DFT results

Compound, Symmetry, Case, Functional, Remark, Result, experiment
CScSeY, P-6m2, -, HSE06 hybrid DFT, -, lowest Γ-point phonon frequency excluding acoustic modes (imaginary reported as negative) 81.81 1/cm, -
MnNi2Pt, P4/mmm, -, HSE06 hybrid DFT, -, elastic constant C13 109.6 GPa; elastic constant C33 188.8 GPa; elastic constant C44 82.49 GPa; maximum site-projected spin moment 4.228 Bohr magnetons; Poisson's ratio (Voigt–Reuss–Hill average) 0.316; longitudinal acoustic velocity (polycrystalline average) 4.510 km s⁻¹, -
AlBO4Zn, I-4, ε_biax = -0.8% in the (001) plane, vdW-DF3-opt1, -, strain energy 0.832 meV atom⁻¹; average in-plane stress (σ_xx + σ_yy)/2 (tensile > 0) -1.426 GPa, -
CaAg2Ga4, I4/mmm, -, BEEF-vdW, -, E_f -0.15 eV per atom, -
Cd4MgTe5, I-4m2, "(001) in-plane biaxial strain of -3%, no out-of-plane cell relaxation", r2SCAN meta-GGA, without LO-TO splitting, highest-frequency Γ mode without LO–TO splitting 291 1/cm, -
Si3Sn, R3m, ε_biax = -1.6% in the (0001) plane, r2SCAN meta-GGA, -, ε_zz (z normal to the (0001) plane) 0.678 %, -
PtAlGe, F-43m, on the lattice of PtAlSn, r2SCAN meta-GGA, without LO-TO splitting, highest-frequency Γ mode without LO–TO splitting 191 1/cm, -
Cr2Mn, Cmcm, ε_biax = -0.8% in the (010) plane, r2SCAN meta-GGA, -, V/N 10.9 Å^3/atom, -
MAX-phase CGaTa2, -, -, r2SCAN meta-GGA, without LO-TO splitting, highest-frequency Γ mode without LO–TO splitting 667 1/cm, -
SrPb5Te6, C2/m, -, r2SCAN0, -, calculated energy band gap 2.36 eV, -
Au (gold), Fm-3m, -, HISS, -, calculated energy band gap 0.00 eV, "band gap 0 eV (a metal, no gap)"
Sc2GeTe, R3m, -, r2SCAN meta-GGA, -, basal-plane ρλ 82.12 10⁻¹⁶ Ω m²; ρ × λ parallel to the c axis 53.34 10⁻¹⁶ Ω m²; relative total energy (P63/mmc phase taken as zero) 93.97 meV atom⁻¹, -
GeRu, R-3m, -, optB88-vdW, doubtful: it includes the strain energy of another functional's geometry, E_f 0.28 eV per atom, -
SrMg2N2, P-3m1, -, DFT-LDA, -, calculated lowest direct band-gap energy E_dir 1.828 eV, -
CaAl2Si2-type As2BaCd2, P-3m1, pressure: 2 GPa, DFT (PBEsol), -, calculated lowest direct band-gap energy E_dir 0.405 eV, "As2BaCd2 (CaAl2Si2-type trigonal, P-3m1) at ambient pressure: band gap 0.4 eV (ceramic, four-probe electrical resistivity versus temperature)"
TiS (titanium monosulphide), P-6m2, "+1.5% shear, axes [1-100] and [0001]", DFT (PBEsol), -, "near-Fermi-level density of states (DOS, window half-width ≈ 0.2 eV) 0.190 states/eV per atom; mean magnitude of the group velocity on the Fermi surface 2.218 10⁵ m/s; strain energy 1.608 meV atom⁻¹; τ 2.402 GPa", -